crystal & symmetry & system & expt. & functional & remark & result \\
\hline
Sb & No. 221 & P21/m symmetry prior to optimization & volume 31.55 Å³/atom (diffraction) & PBEsol+D3(BJ) & - & volume 27 Å³ per atom \\
MnPt5Ni6 & No. 123 & - & - & r2SCAN meta-GGA & - & density of states within about 0.4 eV of the Fermi level 0.941 states/eV per atom; spin polarisation near the Fermi level -54.11 %; largest spin moment on one atom 3.759 μB \\
Nb2WTiO8 & No. 6 & - & - & GGA-PBEsol & - & density 6.747 g/cm³; mean distance to the nearest neighbour 1.982 Å; lattice constant a 4.837 Å; lattice constant b 2.866 Å; lattice constant c 9.685 Å; β of the conventional cell 91.00 ° \\
Ga7P4As2Sb & No. 8 & - & - & PBE+D3(BJ) & doubtful & hole mass (harmonic mean over directions) 0.152 m_e \\
IrPdSi2 & No. 31 & - & - & SevenNet-0 (machine-learned potential) & doubtful: it relaxed to a cell whose proportions differ from the given one's by over 8%; without LO-TO splitting & top optical phonon 327 cm⁻¹ \\
Ga6P5As & No. 21 & - & - & WC & - & hole mass (harmonic mean over directions) 0.176 m_e \\
Sc3AuN & Pm-3m & - & - & PET-OMat-S (machine-learned potential) & - & shear modulus (Hill average) 58.29 GPa; Young's modulus (Hill average) 148.8 GPa; elastic constant C11 174.1 GPa; elastic constant C12 79.51 GPa; elastic constant C44 67.02 GPa \\
Mn3FeP4 & No. 6 & - & - & RPBE & doubtful: it includes the strain energy of another functional's geometry & energy of formation -0.6 eV per atom \\
Fe9PtPd2 & No. 123 & +0.5% (001) biaxial strain & - & MACE-MPA-0 (machine-learned potential) & - & volume 13 Å³ per atom \\
ordered InTe0.25Se0.5S0.25 & No. 156 & - & - & PBE+D3(BJ) & doubtful & density 5.360 g/cm³ \\
Janus SnSSe & - & -0.8% (0001) biaxial strain & - & GW (G0W0@PBE) & - & theoretical smallest direct gap 2.013 eV \\
ordered AlP0.5As0.5 & No. 156 & - & - & GFN1-xTB (tight binding) & - & shear modulus (Hill average) 32.82 GPa; Young's modulus (Hill average) 84.96 GPa; elastic constant C11 121.0 GPa; elastic constant C12 47.49 GPa; elastic constant C13 38.55 GPa; elastic constant C33 128.5 GPa \\
thortveitite (Sc2Si2O7) & C2/m & -1% biaxial strain in the (001) plane & - & GGA-PBE & doubtful & hole mass (harmonic mean over directions) 3.362 m_e \\
FePtNi2 & No. 166 & - & - & EAM (force field) & without LO-TO splitting & top optical phonon 291 cm⁻¹ \\
CSi7 & No. 115 & - & - & GGA-PBEsol & - & elastic Debye temperature 655.3 K \\
GaInO3 & No. 155 & +0.75% [0001] uniaxial strain & - & r2SCAN meta-GGA & - & lattice constant a 5.270 Å; lattice constant c 14.04 Å; density 6.860 g/cm³; mean distance to the nearest neighbour 2.033 Å; shortest distance from In to its first shell of neighbours 2.092 Å; longest distance from In to its first shell of neighbours 2.277 Å \\
CaCd2Sb2 & No. 164 & - & volume 28.44 Å³/atom (diffraction) & r2SCAN meta-GGA & - & volume 29 Å³ per atom \\
Pd2PtNiSi4 & No. 6 & - & - & r2SCAN meta-GGA & - & energy of formation -0.5 eV per atom \\
Ce2Cl3Br3 & Pm & -2.4% uniaxial strain along [010] & - & PET-OMat-S (machine-learned potential) & - & volume 29 Å³ per atom \\
H12CrAs4Cl2I & No. 12 & - & - & LAK & doubtful & hole mass (harmonic mean over directions) 1.231 m_e \\
Pb2TiSnO6 & No. 25 & - & - & GGA-PBEsol & doubtful: it includes the strain energy of another functional's geometry & energy of formation -2.0 eV per atom \\
Pt2Si3 & No. 194 & +2.4% (0001) biaxial strain & - & PET-MAD-S 1.6 (machine-learned potential) & - & volume 16 Å³ per atom \\
CoPdNiSi6 & No. 44 & +1.6% strain along the [010] axis, no transverse cell relaxation & - & GGA-PBEsol & - & density of states within about 0.2 eV of the Fermi level 0.194 states/eV per atom; energy relative to the unstrained cell 2.165 meV/atom; uniaxial stress, positive in tension 3.188 GPa \\
La2MnNiO6 & P21/c & - & - & PBE+U & - & volume 12 Å³ per atom \\
TaSnTe4 & - & 2D form, ε_biax = +1% in plane & - & RPBE+SOC & - & work function 4.8 eV \\
Ge2InGaTe5 & No. 156 & at 3 GPa & - & rVV10 & - & volume 28 Å³ per atom \\
InGaAlP3 & No. 44 & - & - & PET-OMAD-S (machine-learned potential) & - & elastic Debye temperature 365.1 K \\
SnPSe3 & No. 14 & -2% [100] uniaxial strain & unstrained SnPSe3 (P21/c): volume 25.25 Å³/atom (diffraction) & GGA-PBE & - & volume 27 Å³ per atom \\
Sr2ZrNbO6 & No. 87 & -2.4% (100) biaxial strain & - & GGA-PBEsol & - & density of states within about 0.2 eV of the Fermi level 0.232 states/eV per atom \\
MnFeNi6 & P4/mmm & - & - & MEAM (force field) & - & volume 11 Å³ per atom \\
TaVN2 & No. 187 & -1.2% (10-10) biaxial strain & - & WC & doubtful & density of states within about 0.2 eV of the Fermi level 0.100 states/eV per atom \\
TiC & No. 156 & - & TiC (face-centred cubic, Fm-3m): formation enthalpy -183.8 kJ/mol (298 K) & vdW-DF-cx & doubtful: it includes the strain energy of another functional's geometry & energy of formation 0.2 eV per atom \\